Simulation summary

PBE0@PBE run on orthorhombic InI (indium monoiodide) (Cmcm), (010) facet, 12.5 Å film finished: VBM depth below vacuum = 5.1 eV
DFT (r2SCAN) run on TiSe2 (titanium(IV) selenide), atomically thin sheet finished: VBM depth below vacuum = 6.5 eV
DFT-PBE run on rutile ZnF2 (P42/mnm), (110) surface, 6.8 Å film finished: VBM depth below vacuum = 8.5 eV
revTPSS run on NaOH (caustic soda), atomically thin sheet finished: VBM depth below vacuum = 5.1 eV
DFT-PBE run on orthorhombic ordered Al0.5Ga0.5N (100) (Pca2_1), 13.7 Å film finished: VBM depth below vacuum = 5.6 eV
DFT-PBE run on orthorhombic ordered In0.5Ga0.5P (100) (Pmn2_1), 4.0 Å film finished: VBM depth below vacuum = 5.7 eV
DFT-PBE run on ordered GeTe0.25S0.75, atomically thin sheet finished: VBM depth below vacuum = 4.5 eV
DFT (r2SCAN) run on monoclinic ScTaO4 (scandium orthotantalate) (C2/c), (010) facet, 5.4 Å film finished: VBM depth below vacuum = 6.7 eV
HSE06@PBE run on hexagonal BN (boron nitride) (P-6m2), atomically thin sheet, 3 layers finished: VBM depth below vacuum = 6.6 eV
DFT-PBEsol run on trigonal Al2O3 (aluminium oxide) (P3_121), (0001) facet, 11.0 Å film finished: VBM depth below vacuum = 7.0 eV
HSE03 run on titania(B) (C2/m), (001) facet, 12.7 Å film finished: VBM depth below vacuum = 7.8 eV; vs experiment: TiO2 (P42/mnm): ionisation energy 7.36 eV (single crystal, (001) face, photoelectron spectroscopy)
HSE06@PBE run on rutile HfO2 (P42/mnm), (001) surface, 8.0 Å film finished: VBM depth below vacuum = 6.4 eV
PBEsol+D3 run on trigonal Ga3P2As (11-20) (P3m1), 3.9 Å film finished: VBM depth below vacuum = 5.5 eV
DFT (LDA) run on orthorhombic Ta2O5 (tantalum(V) oxide) (Pmmn), (010) facet, 13.1 Å film finished: VBM depth below vacuum = 5.8 eV
DFT-PBE run on trigonal barium cadmium antimonide BaCd2Sb2 (11-20) (P-3m1), 4.9 Å film finished: VBM depth below vacuum = 4.1 eV
DFT-PBEsol run on monoclinic ordered In0.4Ga0.6As (100) (C2), 18.5 Å film finished: VBM depth below vacuum = 4.8 eV